Formula, Symmetry, Case, Method, Remark, Result, observed
alpha-quartz GeO2, -, "biaxial ε∥ = -3%, (0001) plane", SG4, -, average volume per atom 13.1 Å³/atom, unstrained GeO2 (P3221): volume 13.53 Å³/atom (diffraction)
Li2Be2PAs, "P4mm, #99", -, PET-OMat-S (machine-learned potential), -, G_VRH 44.94 GPa; Hill-averaged Young's modulus 106.8 GPa; elastic tensor component C11 156.3 GPa; elastic tensor component C12 2.02 GPa; elastic tensor component C13 20.96 GPa; elastic tensor component C33 115.9 GPa, -
GaAl5P3Bi3, "Pmm2, #25", -, SCAN0, doubtful, calculated direct band gap 0.807 eV, -
La2O2BrI, P4mm, -, HSE06+D3(BJ), -, average volume per atom 22.4 Å³/atom, -
Sc3Ru2Ni, Cmmm, -, PET-OMat-S (machine-learned potential), -, average volume per atom 16.3 Å³/atom, -
MgSnSbBi, "R3m, #160", -, PBEsol, -, electronic density of states near the Fermi level (within about 0.2 eV) 0.258 states/eV per atom; Fermi velocity averaged over the Fermi surface 3.869 10⁵ m/s; G_VRH 7.83 GPa; Hill-averaged Young's modulus 21.76 GPa; elastic tensor component C11 50.87 GPa; elastic tensor component C12 37.18 GPa, -
Ga3AlPBi3, "Pmm2, #25", -, r²SCAN+D3(BJ), -, electronic density of states near the Fermi level (within about 0.2 eV) 0.036 states/eV per atom, -
LaAuCu4, "F-43m, #216", -, PBEsol, -, electronic density of states near the Fermi level (within about 0.2 eV) 0.489 states/eV per atom; G_VRH 37.16 GPa; Hill-averaged Young's modulus 101.3 GPa; elastic tensor component C11 172.9 GPa; elastic tensor component C12 98.18 GPa; elastic tensor component C44 37.04 GPa, -
GaB2Sb3, P3m1, -, PET-OMAD-S (machine-learned potential), -, average volume per atom 20.9 Å³/atom, -
Ca2ThTeS3, "Amm2, #38", -, HSE06, doubtful: it includes the strain energy of another functional's geometry, Ca2ThTe4–Ca2ThS4 mixing energy (Cmmm endmembers as reference) 13.19 meV per atom, -
CaAlAsO, "P63mc, #186", -, r2SCAN, -, static dielectric constant 11.5, -
Cu2CdSnTe4, "I-42m, #121", under uniaxial strain of -0.8% in the [001] direction, HSE06, -, "calculated direct band gap 0.746 eV; strain energy Es 0.221 meV per atom; σ (uniaxial, tension positive) -0.288 GPa", -